Within OFR2, Cu₃VSe₃Te (space group R3m) is found to have a formation energy of -0.45 eV per atom.
Ti₃Cu₄Sn₂ (space group P6̄2m) was studied in LDA, where its density of states within about 0.2 eV of the Fermi level equals 0.570 states/eV per atom.
Within SOGGA, InB₃P₃Sb (space group R3m) is found to have a formation energy of 0.17 eV per atom.
Within PBEsol, Nb2CrMn (space group Fm-3m) is found to have a volume of 14.1 Å³ per atom.
Within r²SCAN, Bi₂Te₂O₇ (space group C2/m) (+2% [100] uniaxial strain, lateral dimensions fixed) is found to have a mean distance to the nearest neighbour of 2.011 Å, a shortest distance from Te to its first shell of neighbours of 1.894 Å and a longest distance from Te to its first shell of neighbours of 2.244 Å.
Within PBEsol, BaLaCuS₂Te (space group Cmcm) (remark: doubtful) is found to have a mean electronic relative permittivity of 6.901 and a long-wavelength refractive index (mean over directions) of 2.627.
Within r2SCAN+D3(BJ)-ATM, KHBr₂ (space group C2/c) is found to have a mean electron effective mass of 0.40 electron masses.
Mg₂YAu₂ (space group I4/mmm) was studied in WC, where its density of states within about 0.2 eV of the Fermi level equals 0.532 states/eV per atom.
δ-AuSn (under uniaxial strain of +2% in the [11̄00] direction) was studied in SevenNet-l3i5 (machine-learned potential), where its volume equals 24.0 Å³ per atom. Experimentally, unstrained AuSn (P63/mmc) has a volume of 22.35 Å³/atom (diffraction).
Within MACE-MPA-0 (machine-learned potential), HgCd₄S₂Te₃ (space group R3m) is found to have a volume of 32.5 Å³ per atom.
Within HISS, Co₂HfSi₂ (space group I4/mmm) (+2.4% shear deformation between [100] and [001]) is found to have a calculated band gap of 0.00 eV.
CdHgSn₂Se₂ (space group Pm) was studied in MACE-MPA-0 (machine-learned potential), where its volume equals 29.7 Å³ per atom.